First-principles data

DFT (PBE) run on cubic LiPt7 (Fm-3m), +0.8% uniaxial strain along [110] finished: cell volume per atom = 15.2 Å3/atom; vs experimental value: unstrained LiPt7 (Fm-3m): volume = 14.41 Å³/atom (diffraction)
DFT (PBEsol) run on hexagonal La5Ge3 (P63/mcm) finished: cell volume per atom = 29.1 Å3/atom